{"formula": "LuGaWO6", "sg": "P312", "xc": "r2SCAN+rVV10", "mass per unit volume [g/cm³]": 8.27, "energy relative to the most stable decomposition products [meV/atom]": 53, "atomisation energy per atom [eV per atom]": 6.41}
{"formula": "GdMo4C4", "sg": "I4/m", "xc": "r²SCAN", "bulk elastic modulus [GPa]": 207}
{"formula": "CaCO3", "sg": "R3m", "xc": "HSE", "calculated VBM–CBM gap [eV]": 6.15}
{"formula": "La3MoSb5", "sg": "P63/mcm", "case": "no spin", "xc": "r2SCAN+rVV10", "formation enthalpy [eV per atom]": -0.92}
{"formula": "VMoO5", "sg": "Ama2", "xc": "r²SCAN", "cell volume per atom [Å³ per atom]": 20.6, "observed": "VMoO5 (P4/n): volume 13.30 Å³/atom (diffraction)"}
{"formula": "LiMnGe2O6", "sg": "C2/c", "xc": "r²SCAN", "remark": "the magnetic order is undecided", "magnetic moment per atom [μ_B/atom]": 0.40}
{"formula": "Cr(BF4)F", "sg": "C2/c", "xc": "r2SCAN+rVV10", "calculated VBM–CBM gap [eV]": 1.65}
{"formula": "MoNiAs2", "sg": "P63/mmc", "case": "no spin", "xc": "r²SCAN", "cell volume per atom [Å³ per atom]": 15.2}
{"formula": "KSi2BO6", "sg": "P1", "xc": "r²SCAN", "cell volume per atom [Å³ per atom]": 12.7, "observed": "KSi2BO6 (P212121): volume 12.23 Å³/atom (diffraction)"}
{"formula": "BaMnF4", "sg": "Cmc21", "xc": "r2SCAN+rVV10", "maximum spin polarization of the current over all directions [%]": 0.0, "max. AM spin splitting [eV]": 0.00, "avg. altermagnetic splitting ΔE_avg [eV]": 0.000, "energy gain of the most stable altermagnetic configuration over the lowest non-altermagnetic one [meV per magnetic atom]": -16.1}
{"formula": "CoScO3", "sg": "Pnma", "xc": "GGA-PBE", "mass per unit volume [g/cm³]": 5.34, "energy relative to the most stable decomposition products [meV/atom]": 57, "atomisation energy per atom [eV per atom]": 5.94}
{"formula": "Na3P", "sg": "Fm-3m", "xc": "HSE", "calculated VBM–CBM gap [eV]": 1.41}